Calculated properties

CuAuPt₄ (space group P4/mmm, tetragonal), neutral gold on the platinum site (next to 4 Cu and 8 Pt), 24-atom supercell by DFT-r2SCAN -> mean outward shift of the defect site's first shell of neighbours 0.019 Å, largest shift of a host atom 0.051 Å
OsGa2 (space group Fddd), (001) surface, 4.3 Å film by DFT-PBEsol -> work function 4.71 eV
MgRb₂Cl₂I₂ (space group I4/mmm, tetragonal), (100) surface plane, 5.1 Å thin film by HISS+SOC -> ionization energy 6.52 eV
YIn3Ir4O14 (space group R-3m) by DFT-HSE06 (remark: doubtful) -> energy of formation -1.37 eV/atom
Ta2VFe (space group P4/mmm) by DFT-r2SCAN (remark: doubtful) -> lattice constant a 3.087 Å, lattice constant c 6.290 Å
Mo₅V₂ (space group C2/m, monoclinic) by BEEF-vdW -> density of states within about 0.2 eV of the Fermi level 0.578 states/eV per atom
AlFe₄VSi₂ (space group R-3m, rhombohedral), (11-20) surface plane, 9.8 Å thin film by DFT-r2SCAN -> computed band gap 0.00 eV
VHfF₆ (space group Fm-3m, cubic) by DFT-HSE06 -> lattice constant a 8.159 Å; vs measured: a = 8.042 Å (diffraction)